DFT results

| compound | space group | observed | theory | result |
|---|---|---|---|---|
| NaBC4N4 | Fd-3m | - | DFT-r2SCAN | net magnetization 0.0 μB/atom |
| Cs₂PdSe₄ | Pmna | - | r2SCAN+rVV10 | average volume per atom 34 Å³/atom |
| CaLa₂ZrO₆ | P2₁ | - | DFT-r2SCAN | ρ 5.58 g/cm3; decomposition energy (negative if stable) 62 meV per atom; cohesive energy per atom 6.86 eV per atom |
| NaLiGeO₃ | C2 | - | DFT-r2SCAN | average volume per atom 12 Å³/atom |
| cubic Cu₂S | - | - | DFT-r2SCAN | net magnetization 0.0 μB/atom |
| Y₃Cu₃Sb₄ | I-43d | - | G₀W₀@r2SCAN, before the exciton | calculated QP gap Eg (G₀W₀, no e–h interaction) 0.74 eV |
| Fr₂AgBi | Cmcm | - | r2SCAN+rVV10 | enthalpy of formation -0.4 eV per atom |
| UAuSi | Pnma | UAuSi (P-6m2): volume = 20.18 Å³/atom (diffraction) | DFT-PBE | average volume per atom 20 Å³/atom |